Benchmark for C7H7ClN2 (P-1)

### Volume
| source | value | notes |
|---|---|---|
| r²SCAN+rVV10 | 10.15 Å³/atom | calculated |
| experiment | 10.85 Å³/atom | 298 K, diffraction |